Computed values

| compound | symmetry | system | theory | remark | result | experiment |
|---|---|---|---|---|---|---|
| InGaZnO4 | R3m | +1.5% biaxial strain parallel to (10-10), zero out-of-plane strain | GGA-PBEsol | - | energy relative to the unstrained cell 5.582 meV/atom; mean in-plane stress, positive in tension 5.322 GPa | - |
| Sc5CoGa4 | P4/mmm | -3% biaxial strain parallel to (001), zero out-of-plane strain | PBEsol+DMFT | - | largest lasting moment of a d shell in the paramagnet 0.403 μB; largest instantaneous moment of a d shell 1.472 μB; mass enhancement of the quasiparticles 1.256 | - |
| Rh4Ni3PtGe4 | P-43m | - | r2SCAN+SOC | - | density of states within about 0.4 eV of the Fermi level 0.443 states/eV per atom | - |
| Zr4Pt7Ge6 | Im-3m | at 10 GPa | PET-OMAD-S (machine-learned potential) | - | volume 15.7 Å³ per atom | - |
| NiAs-type PdTe | - | - | v2-sregTM | - | density of states within about 0.2 eV of the Fermi level 0.493 states/eV per atom; mean Fermi velocity 5.726 10⁵ m/s | - |
| Rh2CoSb | I4/mmm | - | r²SCAN | - | magnetic moment 0.55 μB per atom | saturation moment per atom = 0.65 μB (tetragonal D0_22 Heusler, single crystal, 2 K, magnetometry) |
| W3TaSi8 | Cmmm | - | MACE-MPA-0 (machine-learned potential) | - | bulk modulus 274 GPa | - |
| MgMnF6 | Fm-3m | spins up-up-down-down | HSE12 | doubtful: the k-mesh, or the interpolation on it, may be too coarse | energy relative to the parallel start -1.922 meV per Mn atom | - |
| Ir2Rh4Al3Ga3 | Pmmm | +2.4% [100] uniaxial strain | v2-sregTM | doubtful: the average over energy may be far from the value at the Fermi level itself, and can even change the other way | density of states within about 0.4 eV of the Fermi level 0.334 states/eV per atom | - |
| YbRuS3 | Pnma | - | SevenNet-0 (machine-learned potential) | doubtful: it relaxed to a cell whose proportions differ from the given one's by over 8% | lowest optical phonon at the zone centre (negative if imaginary) 54.38 cm⁻¹ | - |
| L21 ZrRu2Sn | - | - | MS-B86bl | - | volume 16.6 Å³ per atom | - |
| Hf4NbMoSe6Te6 | P1 | - | rVV10 | - | density 7.180 g/cm³; mean distance to the nearest neighbour 2.682 Å; lattice constant a 7.552 Å; lattice constant b 7.584 Å; lattice constant c 10.03 Å; mean distance from the Mo site to its 6 nearest neighbours 2.758 Å | - |
| Ni2Co3In3 | P-62m | on the lattice of Pd2Co3In3 | r²SCAN | - | magnetic moment 0.70 μB per atom | - |
| KPbTa2O6 | Fm-3m | +1% uniaxial strain along [110] | SevenNet-0 (machine-learned potential) | - | energy relative to the unstrained cell 0.806 meV/atom; uniaxial stress, positive in tension 1.946 GPa | - |
| Pb5HgSe6 | C2/m | (001) biaxial strain, ε = +0.75% | GGA-PBEsol | doubtful: the gap is so narrow that the bands may be crossed or inverted | computed band gap 0.03 eV | - |
| TiNb2 | P6_3/mmc | - | HSE | - | density of states within about 0.4 eV of the Fermi level 1.230 states/eV per atom | - |
| Re3PtS4Te4 | R3m | - | r²SCAN | - | volume 23.4 Å³ per atom | - |
| Cu10Au2In3Bi | Pmmm | - | r²SCAN | - | density of states within about 0.4 eV of the Fermi level 0.282 states/eV per atom | - |
| BClBrI | P2_1/m | (010) biaxial strain, ε = -1% | evGW0@r2SCAN | - | computed band gap 6.65 eV | - |
| TiIrCoAl | F-43m | - | HSE | - | density of states within about 0.2 eV of the Fermi level 0.198 states/eV per atom; spin polarisation near the Fermi level 100 %; largest spin moment on one atom 1.573 μB | - |
| Rb2SrF2I2 | I4/mmm | - | GGA-PBEsol | - | volume 31.1 Å³ per atom | - |
| SrCuO2 | P4/mmm | on the lattice of SrAgO2 | LDA+U | - | density of states within about 0.2 eV of the Fermi level 0.236 states/eV per atom; mean Fermi velocity 5.548 10⁵ m/s | - |
| Y3MnAl3SiGe | P-6 | spin-polarized, FM | DFT-LDA | - | density of states within about 0.4 eV of the Fermi level 0.543 states/eV per atom; spin polarisation near the Fermi level -48.29 %; largest spin moment on one atom 1.755 μB | - |
| In4Ga2AlAs7 | C2 | (001) biaxial strain, ε = +1.6% | GGA-PBEsol | - | energy relative to the unstrained cell 3.896 meV/atom; mean in-plane stress, positive in tension 1.571 GPa | - |
| Pd4In3 | R-3 | +2.25% [1-100] uniaxial strain | PET-OMAD-S (machine-learned potential) | - | energy relative to the unstrained cell 0.993 meV/atom; uniaxial stress, positive in tension 0.984 GPa | - |
| MoPd4 | I4/m | - | r²SCAN | - | lattice constant a 6.215 Å; lattice constant c 3.849 Å; density 11.65 g/cm³; mean distance to the nearest neighbour 2.721 Å | - |
| Ti2WAl2 | P4/mbm | - | vdW-DF2 | - | volume 16.8 Å³ per atom | - |
| TiPtSe2Te2 | P-3m1 | - | HSE | - | computed band gap 0.00 eV | - |
| W4Ta3ReSn4 | Amm2 | - | PET-OMat-S (machine-learned potential) | without LO-TO splitting | highest zone-center phonon 193 cm⁻¹ | - |
| chalcopyrite MgSiN2 | - | (001) biaxial strain, ε = -2.4% | GGA-PBEsol | - | lowest optical phonon at the zone centre (negative if imaginary) 307.5 cm⁻¹; mean electronic relative permittivity 4.457; long-wavelength refractive index (mean over directions) 2.111; birefringence (extraordinary less ordinary index) 0.067 | - |
| Ta5Cr3 | P4/mmm | - | RPA@r2SCAN | - | formation energy 0.01 eV per atom | - |
| SrFeSb2O6 | R3 | - | AK13 | - | electron effective mass 1.08 electron masses | - |